(010)-oriented AgBiS surface (space group Pnma, no. 62), 6.6 Å slab by hybrid DFT (HSE06) -> electron affinity 4.1 eV
α-tin selenide, sheet, 4 ML by DFT (LDA) -> electron affinity 4.1 eV [experiment: SnSe (orthorhombic (GeS-type, Pnma)): electron affinity = 4.03 eV ((100) face, photoemission plus optical absorption)]
(110)-oriented cubic gallium nitride surface, 6.4 Å slab by PBE0@PBE -> electron affinity 3.5 eV [experiment: GaN (P63mc): electron affinity = 4.11 eV]
(0001)-oriented InO3Sc surface (space group R-3, no. 148), 14.3 Å slab by DFT (r2SCAN) -> electron affinity 2.9 eV